Computed values

According to r²SCAN, HfGe [I4₁/amd, No. 141] has an average volume per atom of 18.1 Å³ per atom.

In experiments on SnTi2 (P63/mmc), the volume is 17.81 Å³/atom (diffraction). According to r²SCAN, SnTi₂ [P6₃/mmc, No. 194] has an average volume per atom of 18.2 Å³ per atom.